Simulation summary

FeCoPtNi (space group Pmmm, No. 47) (-1% uniaxial strain parallel to [010]) was studied in DFT (PBEsol), where its net magnetic moment equals 1.38 μB/atom. Measurements on unstrained Fe0.25Co0.25Ni0.25Pt0.25 (alloy, Fm-3m) find a saturation moment per atom of 1.456 μB (50 K, isothermal magnetization curve).
EuAl4 (space group I4/mmm, No. 139) was studied in DFT (PBEsol), where its net magnetic moment equals 1.39 μB/atom. As measured, it has a saturation moment per atom of 1.36 μB (tetragonal BaAl4-type, single crystal, in a saturating field, 2 K, magnetisation versus field).
Within LDA (VWN), MgVPCl (space group P4/mmm, No. 123) is found to have a net magnetic moment of 0.00 μB/atom.
Within r2SCAN meta-GGA, Ag2CrFeO4 (space group C2, No. 5) is found to have a net magnetic moment of 0.08 μB/atom.
Within DFT (PBE), a sheet of VHfS2Se2 (-1% uniaxial strain along the shortest lattice vector) is found to have a net magnetic moment of 0.18 μB/atom.
A sheet of Cr3S4 was studied in WC, where its net magnetic moment equals 1.32 μB/atom.
Within DFT (PBE), EuSrHfZrO6 (space group F-43m, No. 216) (at 6 gigapascals) is found to have a net magnetic moment of 0.70 μB/atom.
Within DFT (PBEsol), a sheet of Mn2VSbTe5 is found to have a net magnetic moment of 1.26 μB/atom.
CrNbO4 (space group Cmmm, No. 65) was studied in DFT-LDA, where its net magnetic moment equals 0.49 μB/atom.
Within DFT (PBEsol), bcc Fe ((001) biaxial strain, ε = +1%) is found to have a net magnetic moment of 2.19 μB/atom. As measured, unstrained Fe (Im-3m) has a saturation moment per atom of 2.218 μB.
LiNiSbO4 (space group Imma) was studied in PBE+U, where its net magnetic moment equals 0.00 μB/atom.
Within WC, Mn2SnS4 (space group Cmmm, No. 65) (+2.4% biaxial strain parallel to (001), zero out-of-plane strain) is found to have a net magnetic moment of 0.00 μB/atom.